Relaxed structures from a DFT study of Pd on Y's site in YOF (R-3m)

They can include metastable forms and reference structures, such as a clean host or a free molecule. Learned potentials proposed many of the starting structures, and made any amorphous part.

A periodic cell (F22O22PdY21, charge -1), relaxed in r2SCAN:
66
Lattice="7.5924 -6.5752 0 -7.5924 -2.1917 6.2998 -1.8981 -7.6711 -6.2998" pbc="T T T"
F -0.006 -8.783 -5.616
Y -1.906 -9.915 -4.592
Y 3.773 -13.141 -4.494
Y 1.906 -9.855 -4.548
O 0.021 -10.974 -3.995
O 3.805 -10.928 -4.021
O -1.872 -7.685 -4.025
O 1.919 -7.659 -4.03
O 0.01 -13.164 -2.28
O -1.93 -9.959 -2.315
O 1.911 -9.853 -2.271
O 5.687 -9.829 -2.307
Pd -1.117 -8.128 -2.254
O -3.997 -6.467 -2.347
O 0.06 -6.507 -2.317
Y 1.947 -7.66 -1.75
Y 0.032 -11.003 -1.73
Y 3.815 -10.999 -1.718
Y -3.835 -10.933 -1.725
Y -5.652 -7.68 -1.73
Y 5.677 -7.652 -1.73
Y -0.059 -4.373 -1.715
F -1.89 -12.076 -0.687
F -5.709 -12.047 -0.672
F -7.601 -8.78 -0.673
F 3.81 -8.727 -0.67
F 1.913 -5.484 -0.682
F -0.028 -2.184 -0.675
F 1.839 -12.026 -0.623
F -3.967 -8.857 -0.62
F -0.015 -8.771 -0.639
F -1.902 -5.279 -0.596
F -1.902 -14.277 0.697
F -3.779 -10.994 0.685
F -0.039 -10.932 0.697
F 1.864 -7.683 0.666
F 5.723 -7.65 0.704
F -5.735 -7.627 0.705
F -3.869 -4.361 0.707
F 0.06 -4.37 0.703
F 3.803 -4.38 0.705
F -1.911 -7.649 0.842
Y -1.914 -12.039 1.736
Y 3.773 -8.782 1.726
Y -7.557 -8.733 1.698
Y -3.77 -8.732 1.68
Y -0.05 -8.733 1.746
Y -1.921 -5.503 1.707
Y 1.907 -5.494 1.741
Y -5.729 -5.455 1.755
O -1.917 -9.862 2.307
O 1.85 -9.846 2.303
O -7.615 -6.561 2.295
O 3.768 -6.618 2.261
O -3.843 -6.543 2.31
O 0.01 -6.546 2.316
O -1.913 -3.295 2.267
O -3.796 -8.747 3.997
O -0.024 -8.749 4.022
O -5.728 -5.464 4.037
O -1.918 -5.471 4.014
O -3.829 -2.222 3.978
Y -3.813 -6.558 4.57
Y -0.019 -6.556 4.574
Y -5.718 -3.278 4.564
F -1.92 -7.656 5.613

A periodic cell (F22O22PdY21, charge +1, atomic moments summing to 1.9 μB), relaxed in r2SCAN with forces of up to 0.12 eV/Å left:
66
Lattice="7.5924 -6.5752 0 -7.5924 -2.1917 6.2998 -1.8981 -7.6711 -6.2998" pbc="T T T"
F -0.075 -8.755 -5.578
Y 3.758 -13.137 -4.599
Y -1.891 -9.901 -4.578
Y 1.894 -9.868 -4.544
O 3.791 -11.033 -3.973
O 1.867 -7.641 -3.991
O 1.946 -14.204 -3.948
O -0.02 -10.939 -3.93
O -1.908 -7.66 -3.903
O 5.69 -9.792 -2.359
O -0.015 -13.176 -2.281
O 1.96 -9.862 -2.316
O -1.896 -9.705 -2.226
O -3.647 -6.665 -2.211
O -0.135 -6.681 -2.226
Pd -1.901 -7.67 -1.952
Y 5.695 -7.634 -1.77
Y -3.854 -10.962 -1.702
Y 0.064 -10.957 -1.688
Y 3.852 -10.927 -1.709
Y -5.706 -7.723 -1.698
Y 1.922 -7.705 -1.701
Y -0.026 -4.351 -1.705
F 1.959 -12.068 -0.769
F -1.916 -11.995 -0.751
F 1.834 -5.498 -0.774
F -5.721 -12.02 -0.663
F -7.568 -8.788 -0.668
F 3.826 -8.774 -0.669
F -0.016 -2.216 -0.688
F -4.059 -8.935 -0.588
F 0.269 -8.931 -0.578
F -1.878 -5.168 -0.601
F -1.9 -7.659 0.206
F -1.886 -14.271 0.673
F 0.005 -11.112 0.704
F -5.755 -7.606 0.71
F 1.988 -7.588 0.724
F 5.753 -7.64 0.704
F -3.846 -4.36 0.74
F 0.089 -4.353 0.734
F 3.734 -4.382 0.686
F -3.797 -11.057 0.759
Y -1.896 -12.061 1.725
Y -3.807 -8.776 1.692
Y 0.007 -8.753 1.682
Y 3.794 -8.758 1.738
Y -7.564 -8.748 1.708
Y -5.694 -5.482 1.747
Y -1.907 -5.464 1.699
Y 1.895 -5.477 1.769
O -1.887 -9.8 2.218
O 1.861 -9.847 2.269
O -3.757 -6.609 2.25
O -0.049 -6.586 2.254
O -1.86 -3.278 2.321
O -7.6 -6.637 2.366
O -3.796 -8.781 4.003
O -0.011 -8.746 4.015
O -5.686 -5.467 3.988
O -1.931 -5.474 4.01
O -3.838 -2.217 3.959
Y -3.81 -6.588 4.542
Y -0.03 -6.563 4.546
Y -5.722 -3.282 4.544
F -1.929 -7.648 5.637

A periodic cell (F22O22PdY21, charge +3), relaxed in r2SCAN with forces of up to 0.20 eV/Å left:
66
Lattice="7.5924 -6.5752 0 -7.5924 -2.1917 6.2998 -1.8981 -7.6711 -6.2998" pbc="T T T"
F -0.091 -8.726 -5.54
Y 3.612 -13.035 -4.838
Y -1.937 -9.918 -4.648
Y 1.832 -9.811 -4.525
O -2.017 -7.591 -4.228
O -0.074 -10.974 -3.987
O 1.87 -7.618 -3.961
O 1.959 -14.138 -3.891
O 3.713 -11.015 -3.93
O -2.739 -7.19 -3.04
O 5.7 -9.867 -2.272
O -1.698 -9.553 -2.336
O -0.174 -6.857 -2.311
O -0.016 -13.138 -2.215
O -5.725 -9.866 -2.241
O 1.867 -9.825 -2.232
Y -3.855 -10.941 -1.674
Y 0.029 -10.947 -1.71
Y 3.813 -10.789 -1.672
Y -5.829 -7.752 -1.667
Y 1.921 -7.671 -1.683
Y 5.702 -7.655 -1.75
Y -0.057 -4.403 -1.711
Pd -1.707 -7.781 -1.562
F 2.297 -12.261 -0.971
F -1.938 -11.875 -0.753
F -3.6 -8.561 -0.822
F -2.038 -5.76 -0.844
F 1.764 -5.529 -0.75
F -7.627 -8.766 -0.652
F 3.78 -8.748 -0.692
F -0.03 -2.207 -0.667
F -5.744 -12.011 -0.638
F -0.086 -8.725 -0.497
F -1.961 -14.142 0.631
F 0.133 -11.13 0.598
F -0.135 -4.41 0.644
F 3.67 -4.365 0.628
F -3.846 -10.915 0.717
F -5.689 -7.69 0.66
F 5.623 -7.654 0.66
F -3.727 -4.329 0.696
F 1.964 -7.632 0.753
F -1.898 -7.647 0.966
Y -1.902 -12.071 1.747
Y -7.546 -8.743 1.67
Y -3.758 -8.747 1.764
Y 0.006 -8.727 1.809
Y 3.809 -8.738 1.793
Y -5.7 -5.472 1.79
Y -1.933 -5.49 1.789
Y 1.863 -5.479 1.786
O -1.856 -9.924 2.29
O 1.909 -9.862 2.321
O -3.856 -6.547 2.321
O 0.01 -6.525 2.345
O -7.599 -6.656 2.351
O -1.851 -3.232 2.396
O -3.796 -8.764 4.009
O -5.776 -5.48 4.032
O -1.962 -5.438 4.042
O -0.016 -8.731 4.063
Y -3.871 -6.552 4.542
Y -0.046 -6.521 4.574
Y -5.741 -3.305 4.58
F -1.957 -7.633 5.559

A periodic cell (F22O22PdY21, charge -3), relaxed in r2SCAN:
66
Lattice="7.5924 -6.5752 0 -7.5924 -2.1917 6.2998 -1.8981 -7.6711 -6.2998" pbc="T T T"
F 0.171 -8.914 -5.693
Y 1.977 -9.885 -4.558
O -1.77 -7.631 -4.597
Y 3.869 -13.215 -4.5
Y -1.865 -9.819 -4.548
O 0.079 -10.964 -3.991
O 3.868 -11.019 -3.964
O 1.95 -7.7 -4.011
O 0.034 -13.162 -2.258
O -1.827 -10.008 -2.333
O 1.957 -9.868 -2.32
O 5.699 -9.819 -2.271
O 0.183 -6.48 -2.337
Pd -2.73 -8.165 -2.221
O -3.922 -6.489 -2.233
Y -3.782 -10.907 -1.76
Y 3.831 -10.969 -1.698
Y 0.046 -10.939 -1.721
Y -5.646 -7.746 -1.715
Y 1.862 -7.676 -1.726
Y 5.704 -7.655 -1.706
Y -0.01 -4.432 -1.691
F -5.573 -12.082 -0.712
F -1.89 -12.017 -0.73
F -7.552 -8.799 -0.676
F 3.774 -8.793 -0.673
F -0.016 -2.164 -0.668
F 1.876 -11.969 -0.623
F 0.186 -8.871 -0.599
F 1.953 -5.438 -0.617
F -1.876 -5.279 -0.579
F -4.454 -9.171 -0.316
F -1.811 -14.078 0.625
F -0.055 -10.993 0.726
F 5.606 -7.716 0.654
F 1.934 -7.629 0.706
F -3.84 -4.388 0.743
F 0.078 -4.351 0.73
F 3.857 -4.384 0.708
F -3.694 -11.1 0.788
F -1.936 -7.678 0.822
F -5.771 -7.517 0.753
Y 3.792 -8.772 1.733
Y -0.032 -8.733 1.7
Y -1.889 -5.502 1.717
Y -1.881 -12.055 1.772
Y -3.771 -8.756 1.775
Y -7.529 -8.732 1.769
Y -5.719 -5.451 1.776
Y 1.942 -5.463 1.772
O 1.832 -9.851 2.278
O -1.892 -9.846 2.336
O -3.821 -6.559 2.34
O 0.04 -6.555 2.293
O 3.792 -6.588 2.295
O -1.906 -3.318 2.257
O -7.598 -6.52 2.359
O -3.871 -2.262 3.929
O -0.004 -8.738 4.02
O -1.866 -5.505 3.993
O -3.784 -8.755 4.063
O -5.681 -5.46 4.061
Y -3.772 -6.556 4.591
Y 0.026 -6.545 4.589
Y -5.717 -3.278 4.58
F -1.861 -7.653 5.655

A periodic cell (F22O22PdY21, charge -2, atomic moments summing to 1 μB), relaxed in r2SCAN with forces of up to 0.12 eV/Å left:
66
Lattice="7.5924 -6.5752 0 -7.5924 -2.1917 6.2998 -1.8981 -7.6711 -6.2998" pbc="T T T"
F 0.072 -8.822 -5.638
Y -1.871 -9.889 -4.559
Y 1.948 -9.871 -4.559
Y 3.814 -13.155 -4.543
O -1.853 -7.676 -4.248
O 0.065 -10.965 -4.004
O 3.843 -10.968 -4
O 1.949 -7.701 -4.028
O 0.024 -13.157 -2.261
O -1.845 -10.057 -2.317
O -5.717 -9.893 -2.301
O 1.948 -9.871 -2.311
O 5.702 -9.83 -2.291
O -3.923 -6.467 -2.28
O 0.2 -6.478 -2.336
Pd -2.613 -8.106 -2.244
Y -3.787 -10.974 -1.748
Y 3.838 -10.952 -1.706
Y 0.053 -10.939 -1.711
Y -5.684 -7.687 -1.716
Y 1.872 -7.675 -1.72
Y 5.698 -7.668 -1.718
Y -0.018 -4.431 -1.711
F -5.66 -12.072 -0.697
F -1.891 -12.083 -0.678
F -7.58 -8.787 -0.678
F 3.796 -8.782 -0.661
F -0.01 -2.173 -0.66
F 1.879 -12.022 -0.627
F 0.176 -8.863 -0.604
F 1.956 -5.443 -0.612
F -1.888 -5.285 -0.586
F -3.987 -8.887 -0.517
F -1.868 -14.209 0.672
F -3.752 -11.027 0.699
F -0.032 -10.985 0.719
F 5.648 -7.697 0.678
F -5.736 -7.622 0.73
F 1.935 -7.638 0.716
F -3.848 -4.382 0.734
F 0.065 -4.368 0.725
F 3.853 -4.382 0.702
F -1.907 -7.667 0.84
Y -1.888 -12.054 1.742
Y 3.796 -8.773 1.748
Y -0.026 -8.74 1.702
Y -1.901 -5.515 1.709
Y -7.557 -8.759 1.796
Y -3.77 -8.755 1.757
Y -5.72 -5.467 1.765
Y 1.926 -5.474 1.763
O -1.898 -9.865 2.316
O 1.865 -9.851 2.301
O -3.827 -6.562 2.327
O 0.033 -6.555 2.31
O 3.797 -6.585 2.304
O -7.609 -6.544 2.31
O -1.909 -3.317 2.271
O -3.784 -8.761 4.044
O -0.008 -8.755 4.02
O -5.702 -5.47 4.043
O -1.891 -5.504 4.011
Y -3.802 -6.575 4.58
Y 0.014 -6.564 4.583
Y -5.711 -3.283 4.576
F -1.881 -7.668 5.64

A periodic cell (F22O22PdY21, atomic moments summing to 1 μB), relaxed in r2SCAN with forces of up to 0.12 eV/Å left:
66
Lattice="7.5924 -6.5752 0 -7.5924 -2.1917 6.2998 -1.8981 -7.6711 -6.2998" pbc="T T T"
F -0.013 -8.782 -5.626
Y -1.903 -9.916 -4.643
Y 3.75 -13.126 -4.515
Y 1.897 -9.855 -4.54
O -0.01 -10.954 -3.965
O 3.799 -10.928 -4.026
O -1.88 -7.672 -4.008
O 1.892 -7.651 -4.006
O -3.943 -6.494 -2.354
O 0.023 -13.161 -2.274
O -5.712 -9.898 -2.324
O 1.916 -9.858 -2.26
O -1.892 -9.844 -2.322
O 5.7 -9.838 -2.313
O -0.011 -6.598 -2.328
Pd -1.289 -8.026 -2.156
Y 0.076 -11.022 -1.703
Y 3.835 -11.015 -1.723
Y -3.851 -10.949 -1.716
Y -5.628 -7.685 -1.743
Y 1.985 -7.689 -1.724
Y 5.689 -7.652 -1.739
Y -0.05 -4.359 -1.719
F -5.7 -12.04 -0.677
F -1.895 -12.024 -0.721
F -7.585 -8.778 -0.69
F 3.826 -8.739 -0.672
F 1.874 -5.51 -0.723
F -0.024 -2.198 -0.693
F 1.877 -12.037 -0.633
F -3.917 -8.858 -0.644
F -0.046 -8.759 -0.634
F -1.876 -5.32 -0.622
F -1.893 -14.268 0.682
F -3.793 -10.988 0.698
F -0.022 -10.961 0.694
F 1.874 -7.688 0.661
F -5.712 -7.641 0.686
F 5.745 -7.648 0.698
F -3.829 -4.368 0.709
F 0.068 -4.372 0.69
F 3.759 -4.372 0.7
F -1.909 -7.65 0.819
Y -7.547 -8.734 1.64
Y -1.912 -12.043 1.738
Y 3.785 -8.782 1.728
Y -3.765 -8.737 1.681
Y -0.04 -8.738 1.746
Y -1.917 -5.506 1.706
Y 1.906 -5.494 1.749
Y -5.708 -5.461 1.754
O -1.908 -9.867 2.298
O 1.865 -9.851 2.293
O -7.597 -6.601 2.307
O -3.834 -6.553 2.313
O 3.774 -6.616 2.254
O 0.012 -6.545 2.313
O -1.87 -3.284 2.29
O -3.791 -8.761 3.998
O -0.019 -8.747 4.023
O -5.726 -5.469 4.034
O -1.917 -5.467 4.014
Y -5.71 -3.276 4.548
Y -3.809 -6.565 4.568
Y -0.017 -6.559 4.567
F -1.926 -7.648 5.621

A periodic cell (F22O22PdY21, charge +2, atomic moments summing to 0.9 μB), relaxed in r2SCAN with forces of up to 0.14 eV/Å left:
66
Lattice="7.5924 -6.5752 0 -7.5924 -2.1917 6.2998 -1.8981 -7.6711 -6.2998" pbc="T T T"
F -0.065 -8.768 -5.569
Y 3.717 -13.123 -4.648
Y -1.888 -9.877 -4.611
Y 1.88 -9.868 -4.531
O 3.787 -11.061 -3.952
O 1.864 -7.635 -3.979
O 1.949 -14.188 -3.928
O -0.057 -10.93 -3.888
O -1.948 -7.594 -3.949
O 5.694 -9.783 -2.355
O -0.013 -13.186 -2.256
O 1.982 -9.876 -2.323
O -1.789 -9.49 -2.229
O -0.176 -6.883 -2.221
O -3.644 -6.716 -2.184
Pd -1.931 -7.609 -2
Y 5.698 -7.623 -1.781
Y -3.909 -10.986 -1.671
Y 0.115 -10.971 -1.655
Y 3.861 -10.911 -1.697
Y -5.734 -7.741 -1.682
Y 1.961 -7.741 -1.679
Y -0.017 -4.311 -1.683
F 1.995 -12.068 -0.771
F -1.925 -11.867 -0.847
F 1.768 -5.537 -0.845
F -5.727 -12.014 -0.66
F -7.575 -8.804 -0.656
F 3.822 -8.788 -0.668
F -0.014 -2.203 -0.688
F -4.061 -8.965 -0.587
F -1.856 -5.218 -0.641
F 0.359 -8.998 -0.515
F -1.897 -7.669 0.131
F -1.881 -14.189 0.624
F 0.005 -11.205 0.715
F 5.731 -7.65 0.691
F -5.758 -7.605 0.7
F 2.018 -7.558 0.74
F 3.679 -4.382 0.67
F 0.086 -4.334 0.727
F -3.803 -11.089 0.78
F -3.801 -4.35 0.757
Y -1.897 -12.07 1.739
Y -7.554 -8.759 1.669
Y -3.804 -8.784 1.694
Y 0.011 -8.748 1.693
Y 3.798 -8.748 1.748
Y -1.906 -5.445 1.714
Y -5.684 -5.492 1.758
Y 1.879 -5.471 1.798
O -1.879 -9.801 2.205
O -3.751 -6.618 2.242
O -0.059 -6.575 2.248
O 1.86 -9.853 2.257
O -7.595 -6.702 2.422
O -1.812 -3.246 2.378
O -3.789 -8.789 4.007
O -0.012 -8.73 4.018
O -5.69 -5.459 3.992
O -1.955 -5.478 4.015
O -3.858 -2.216 3.958
Y -3.826 -6.599 4.532
Y -0.044 -6.55 4.542
Y -5.731 -3.278 4.53
F -1.939 -7.64 5.64

A periodic cell (F22O22PdY21, charge +4, atomic moments summing to 0.9 μB), relaxed in r2SCAN with forces of up to 0.19 eV/Å left:
66
Lattice="7.5924 -6.5752 0 -7.5924 -2.1917 6.2998 -1.8981 -7.6711 -6.2998" pbc="T T T"
F -0.13 -8.709 -5.513
Y 3.572 -13.005 -4.874
Y 1.824 -9.807 -4.516
O -2.085 -7.542 -4.148
O -0.082 -10.983 -3.978
O 1.873 -7.618 -3.961
O 1.977 -14.137 -3.891
O 3.707 -11.028 -3.922
O -2.754 -7.183 -2.99
O -1.635 -9.516 -2.362
O 5.696 -9.87 -2.28
O -0.183 -6.852 -2.331
O -0.009 -13.151 -2.221
O -5.724 -9.864 -2.242
O 1.872 -9.823 -2.228
Y 5.7 -7.657 -1.751
Y -3.876 -10.962 -1.662
Y 0.053 -10.973 -1.699
Y 3.813 -10.787 -1.659
Y -5.819 -7.753 -1.668
Y 1.932 -7.665 -1.682
Y -0.055 -4.396 -1.724
Pd -1.677 -7.786 -1.559
F 2.25 -12.233 -0.928
F -1.932 -11.871 -0.761
F -3.573 -8.582 -0.833
F -2.04 -5.765 -0.841
F 1.756 -5.531 -0.768
F -7.621 -8.765 -0.656
F 3.795 -8.738 -0.683
F -0.024 -2.224 -0.676
F -5.762 -12.004 -0.633
F -0.098 -8.685 -0.502
F -1.967 -14.177 0.64
F 0.12 -11.088 0.613
F -0.131 -4.422 0.642
F 3.639 -4.353 0.62
F -3.848 -10.933 0.726
F -5.67 -7.708 0.652
F 5.673 -7.639 0.674
F -3.715 -4.324 0.701
F 1.971 -7.631 0.753
F -1.897 -7.652 0.97
Y -7.503 -8.735 1.644
Y -0.034 -2.301 1.617
Y -1.906 -12.077 1.744
Y -3.75 -8.753 1.758
Y 0.007 -8.737 1.81
Y 3.821 -8.739 1.796
Y -5.694 -5.462 1.77
Y -1.935 -5.501 1.786
Y 1.857 -5.492 1.788
O -1.857 -9.929 2.294
O 1.919 -9.856 2.32
O -7.593 -6.66 2.335
O -3.86 -6.55 2.313
O 0.007 -6.532 2.35
O -1.838 -3.234 2.407
O -3.797 -8.769 4.001
O -5.779 -5.475 4.011
O -1.972 -5.442 4.041
O -0.015 -8.735 4.061
Y -3.886 -6.556 4.531
Y -0.048 -6.524 4.572
Y -5.739 -3.303 4.576
F -1.975 -7.63 5.54

A periodic cell (F22O22PdY21, charge +2, atomic moments summing to 0.9 μB), relaxed in r2SCAN with forces of up to 0.12 eV/Å left:
66
Lattice="7.5924 -6.5752 0 -7.5924 -2.1917 6.2998 -1.8981 -7.6711 -6.2998" pbc="T T T"
F -0.077 -8.752 -5.541
Y 3.706 -13.12 -4.63
Y -1.909 -9.845 -4.595
Y 1.88 -9.858 -4.53
O 1.889 -7.633 -3.991
O 1.919 -14.187 -3.949
O 3.791 -11.067 -3.927
O -0.096 -10.917 -3.883
O -1.923 -7.504 -3.914
O -0.015 -13.182 -2.257
O 1.974 -9.867 -2.323
O 5.697 -9.791 -2.316
O -1.916 -9.386 -2.24
O -0.095 -6.855 -2.212
O -3.701 -6.791 -2.174
Pd -1.903 -7.521 -1.957
Y 5.7 -7.621 -1.77
Y -3.923 -10.966 -1.668
Y 0.11 -10.971 -1.655
Y 3.845 -10.921 -1.7
Y -5.749 -7.753 -1.681
Y 1.963 -7.735 -1.673
Y -0.001 -4.319 -1.684
F -1.924 -11.815 -0.909
F 1.983 -12.049 -0.77
F 1.803 -5.498 -0.781
F -1.862 -5.413 -0.817
F -5.741 -11.993 -0.656
F 3.823 -8.783 -0.656
F -0.004 -2.19 -0.678
F -7.588 -8.809 -0.648
F -4.129 -8.998 -0.537
F 0.317 -8.996 -0.532
F -1.903 -7.694 0.21
F -1.881 -14.146 0.613
F -0.012 -11.205 0.708
F -5.769 -7.579 0.698
F 1.989 -7.569 0.732
F 5.746 -7.634 0.717
F -3.745 -4.367 0.719
F -0.004 -4.336 0.708
F 3.69 -4.347 0.694
F -3.785 -11.124 0.784
Y -3.788 -8.777 1.7
Y -7.53 -8.745 1.684
Y -0.003 -8.745 1.685
Y 3.789 -8.745 1.742
Y -1.912 -5.448 1.735
Y -1.896 -12.071 1.768
Y -5.687 -5.491 1.756
Y 1.868 -5.46 1.787
O 1.861 -9.858 2.239
O -1.879 -9.812 2.229
O -3.76 -6.612 2.255
O -0.058 -6.567 2.253
O -7.593 -6.68 2.424
O -1.825 -3.244 2.385
O -3.877 -2.211 3.947
O -3.788 -8.779 4.022
O -0.012 -8.725 4.011
O -5.691 -5.456 3.993
O -1.957 -5.477 4.014
Y -3.829 -6.592 4.545
Y -0.041 -6.545 4.55
Y -5.738 -3.277 4.528
F -1.936 -7.638 5.654

A periodic cell (F22O22PdY21, charge +2, atomic moments summing to 0.9 μB), relaxed in r2SCAN with forces of up to 0.10 eV/Å left:
66
Lattice="7.5924 -6.5752 0 -7.5924 -2.1917 6.2998 -1.8981 -7.6711 -6.2998" pbc="T T T"
F -0.083 -8.781 -5.529
Y 3.698 -13.147 -4.61
Y -1.919 -9.879 -4.58
Y 1.865 -9.881 -4.505
O 1.866 -7.653 -3.962
O 1.908 -14.207 -3.924
O 3.777 -11.096 -3.895
O -0.1 -10.936 -3.854
O -1.926 -7.558 -3.903
O 1.963 -9.883 -2.294
O 5.681 -9.809 -2.303
O -0.03 -13.205 -2.233
O -1.939 -9.443 -2.21
O -3.692 -6.832 -2.165
O -0.127 -6.843 -2.181
Pd -1.913 -7.571 -1.951
Y 5.687 -7.641 -1.751
Y 3.839 -10.931 -1.666
Y -5.764 -7.776 -1.658
Y 1.945 -7.749 -1.652
Y -0.025 -4.345 -1.656
Y -3.935 -10.993 -1.648
Y 0.098 -10.998 -1.632
F -1.937 -11.847 -0.864
F 1.981 -12.084 -0.769
F 1.79 -5.524 -0.75
F -1.889 -5.358 -0.703
F -0.026 -2.212 -0.658
F -5.753 -12.022 -0.636
F -7.601 -8.83 -0.626
F 3.812 -8.801 -0.636
F -4.15 -9.023 -0.512
F 0.292 -9.012 -0.517
F -1.923 -7.71 0.213
F -1.898 -14.177 0.638
F -0.014 -11.228 0.728
F 5.729 -7.659 0.738
F -5.785 -7.596 0.721
F 0.014 -4.351 0.741
F 3.68 -4.37 0.721
F -3.805 -11.147 0.813
F 1.972 -7.598 0.759
F -3.796 -4.38 0.759
Y -7.545 -8.764 1.7
Y -3.806 -8.797 1.724
Y -0.013 -8.763 1.709
Y -1.925 -5.469 1.746
Y -1.908 -12.093 1.783
Y 3.772 -8.769 1.769
Y -5.702 -5.512 1.787
Y 1.852 -5.484 1.81
O -1.895 -9.831 2.244
O 1.84 -9.879 2.273
O -3.771 -6.633 2.277
O -0.075 -6.59 2.27
O -7.61 -6.703 2.447
O -1.843 -3.268 2.399
O -3.805 -8.801 4.042
O -0.028 -8.745 4.036
O -5.709 -5.483 4.021
O -1.97 -5.496 4.04
O -3.889 -2.235 3.971
Y -3.839 -6.61 4.569
Y -0.059 -6.565 4.566
Y -5.753 -3.301 4.556
F -1.953 -7.663 5.675

A periodic cell (F22O22PdY21, charge +2, atomic moments summing to 0.9 μB), relaxed in r2SCAN with forces of up to 0.19 eV/Å left:
66
Lattice="7.5924 -6.5752 0 -7.5924 -2.1917 6.2998 -1.8981 -7.6711 -6.2998" pbc="T T T"
F -0.087 -8.74 -5.529
Y 3.666 -13.076 -4.778
Y -1.941 -9.947 -4.61
Y 1.855 -9.818 -4.53
O -1.983 -7.622 -4.23
O -0.034 -10.968 -3.976
O 1.879 -7.602 -4.001
O 1.962 -14.16 -3.883
O 3.744 -11.046 -3.899
O -2.676 -7.24 -2.97
O -1.862 -9.791 -2.27
O 1.875 -9.8 -2.256
O 5.696 -9.79 -2.311
O -0.027 -13.17 -2.234
O -0.076 -6.645 -2.248
Y 5.696 -7.624 -1.756
Y 0.049 -11.01 -1.73
Y -3.861 -10.94 -1.688
Y 3.842 -10.761 -1.668
Pd -1.443 -7.955 -1.675
Y -5.826 -7.809 -1.663
Y 1.957 -7.628 -1.718
Y -0.085 -4.373 -1.685
F 2.321 -12.286 -1.116
F -1.935 -11.959 -0.72
F -3.932 -8.746 -0.673
F 3.79 -8.715 -0.686
F 1.838 -5.49 -0.708
F -2.031 -5.382 -0.688
F -0.051 -2.185 -0.652
F -5.754 -12.012 -0.635
F -7.624 -8.795 -0.643
F 0.036 -8.808 -0.561
F 0.146 -11.148 0.576
F -1.93 -14.172 0.658
F -3.825 -11.006 0.747
F 5.62 -7.656 0.671
F -5.788 -7.557 0.682
F 1.949 -7.626 0.738
F -0.027 -4.389 0.692
F 3.724 -4.359 0.665
F -3.91 -4.317 0.714
F -1.901 -7.637 0.825
Y -1.906 -12.055 1.735
Y -7.547 -8.698 1.705
Y -3.761 -8.735 1.698
Y -1.946 -5.488 1.724
Y 3.771 -8.757 1.772
Y -0.014 -8.71 1.793
Y -5.72 -5.455 1.82
Y 1.873 -5.478 1.767
O -1.864 -9.879 2.249
O 1.84 -9.838 2.335
O -3.848 -6.548 2.304
O -0.011 -6.522 2.321
O -1.901 -3.263 2.33
O -7.629 -6.607 2.376
O -3.786 -8.745 3.988
O -5.76 -5.473 4.045
O -1.962 -5.439 4.022
O -3.861 -2.24 4.002
O -0.032 -8.714 4.051
Y -3.851 -6.542 4.55
Y -0.063 -6.514 4.571
Y -5.762 -3.3 4.596
F -1.951 -7.624 5.582
